r2SCAN+rVV10 run on GeS4Si [P-4m2] finished: elastic constant C13 = 11.70 GPa, elastic constant C33 = 29.29 GPa, elastic constant C44 = 12.46 GPa, Poisson's ratio (Hill average) = 0.255
revPBE run on FNaO3 [P213] finished: mean electron mass = 4.80 m_e
DFT-PBEsol run on F2Ge [P212121] (remark: doubtful) finished: hole mass (harmonic mean over directions) = 1.676 m_e
PBE+D4 run on InTe [P-6m2], ε_biax = -0.75% in the (0001) plane finished: hole mass (harmonic mean over directions) = 0.102 m_e, energy relative to the unstrained cell = 0.755 meV/atom, mean in-plane stress, positive in tension = -0.472 GPa; vs expt.: unstrained InTe (tetragonal, I4/mcm): hole mass 0.26 m_e
PBE+D3(BJ) run on MoS3SeW [Cm], ε_biax = -0.75% in the (100) plane (remark: doubtful) finished: mean electron mass = 0.53 m_e
GFN1-xTB (tight binding) run on NTi, -0.75% strain applied along the [111] axis finished: energy relative to the unstrained cell = 0.295 meV/atom, uniaxial stress, positive in tension = -2.006 GPa
GW (G₀W₀@PBE) run on CLi [Immm] finished: theoretical smallest direct gap = 5.680 eV
DFT-PBE run on CN2NbTa2 [Pm], [010] axis strained by +2.25%, remaining dimensions unchanged finished: density of states within about 0.2 eV of the Fermi level = 0.231 states/eV per atom, energy relative to the unstrained cell = 11.23 meV/atom, uniaxial stress, positive in tension = 13.32 GPa
DFT-PBE run on Hf3N2 [R3m], ε_biax = +0.75% in the (0001) plane finished: volume = 14.1 Å³/atom
DFT (LDA) run on CaFeLa2O6 [R-3], using the SrLa2FeO6 cell parameters finished: net moment = 0.20 μB/atom
PBE+U run on CoCrO4V [Imma] finished: lattice constant a = 6.002 Å, lattice constant b = 6.021 Å, lattice constant c = 8.539 Å
DFT-PBE run on Sn3GeO8 [Cmmm] finished: shear modulus (Hill average) = 90.68 GPa, Young's modulus (Hill average) = 232.4 GPa, Poisson's ratio (Hill average) = 0.282, longitudinal speed of sound in a polycrystal = 6.779 km/s, transverse speed of sound in a polycrystal = 3.738 km/s, elastic Debye temperature = 543.6 K
PW91+U run on CoGeLa2O6 [P4/mmm] finished: density of states within about 0.2 eV of the Fermi level = 0.010 states/eV per atom, largest spin moment on one atom = 2.739 μB
DFT (LDA) run on LaS3Y [P3m1] finished: elastic constant C13 = 61.20 GPa, elastic constant C33 = 71.12 GPa, elastic constant C44 = 46.77 GPa, Poisson's ratio (Hill average) = 0.372, longitudinal speed of sound in a polycrystal = 4.671 km/s, transverse speed of sound in a polycrystal = 2.112 km/s
PBE+D3 run on O2Si [Ima2], ε_biax = +0.5% in the (001) plane finished: theoretical band gap = 5.63 eV; vs expt.: unstrained O2Si (quartz, P3121): band gap 9.0 eV (approximate)
DFT-PBEsol run on L12 AgPt3 [Pm-3m] finished: volume = 15.3 Å³/atom; vs expt.: volume 14.83 Å³/atom (diffraction)
DFT-PBE run on HfZrTi2O8 [Pmm2], +4.5% shear strain between [001] and [010] finished: hole mass (harmonic mean over directions) = 1.861 m_e
MACE-MPA-0 (machine-learned potential) run on cubic Laves phase MgZn2, Fd-3m symmetry before optimization finished: energy of formation = -0.12 eV/atom; vs expt.: MgZn2 (ε): formation enthalpy -32.7 kJ/mol
DFT-PBE run on CHfMo5N5 [P3m1], ε_biax = -4.5% in the (11-20) plane finished: density of states within about 0.4 eV of the Fermi level = 0.406 states/eV per atom
PBE0 run on CuNa3O3 [P42/mnm] finished: theoretical band gap = 3.54 eV
optB88-vdW run on Mo2CoNiSi2 [R-3m] finished: density of states within about 0.2 eV of the Fermi level = 0.648 states/eV per atom
DFT-PBEsol run on O8TaV3 [Cmmm] (remark: doubtful: the average over energy may be far from the value at the Fermi level itself, and can even change the other way) finished: density of states within about 0.4 eV of the Fermi level = 0.429 states/eV per atom, spin polarisation near the Fermi level = 88.45 %
MACE-MPA-0 (machine-learned potential) run on Y2TaNbO8 [C2], +1.2% uniaxial strain along [100] finished: volume = 12.8 Å³/atom
PET-MAD-S 1.6 (machine-learned potential) run on Hf3O8Zr [P-42m], ε_biax = +1% in the (001) plane finished: volume = 11.3 Å³/atom
rev-vdW-DF2 run on Sn4C3Ge [P3m1], -3.6% biaxial strain in the (11-20) plane finished: lattice constant a = 3.641 Å, lattice constant c = 12.31 Å, density = 6.630 g/cm³, mean distance to the nearest neighbour = 2.219 Å, shortest distance from C to its first shell of neighbours = 2.163 Å, longest distance from C to its first shell of neighbours = 2.246 Å
MACE-MPA-0 (machine-learned potential) run on HfRhGe [P-62m], -2% uniaxial strain along [0001] finished: volume = 16.5 Å³/atom
DFT (LDA) run on MnMoN2 [P63/mmc] (remark: doubtful) finished: spin polarisation near the Fermi level = -3.70 %
DFT-PBE run on In3N4Sc [Pm-3m], [111] axis strained by +2.4%, remaining dimensions unchanged finished: lowest optical phonon at the zone centre (negative if imaginary) = 107.6 cm⁻¹
DFT (LDA) run on GeSc2Te4, nanosheet (remark: doubtful) finished: work function = 5.05 eV
DFT-r2SCAN run on Si4VW [Cmmm] finished: lattice constant a = 4.489 Å, lattice constant b = 7.780 Å, lattice constant c = 4.483 Å, density = 7.364 g/cm³, mean distance to the nearest neighbour = 2.567 Å, shortest distance from V to its first shell of neighbours = 2.576 Å
DFT-PBE run on wurtzite MgTe [P63mc], ε_biax = +1.2% in the (0001) plane finished: theoretical smallest direct gap = 2.261 eV; vs expt.: unstrained MgTe (β, wurtzite, P63mc): band gap 3.49 eV (direct)
GFN1-xTB (tight binding) run on rutile O2Ru, 9 GPa finished: lowest optical phonon at the zone centre (negative if imaginary) = 148.2 cm⁻¹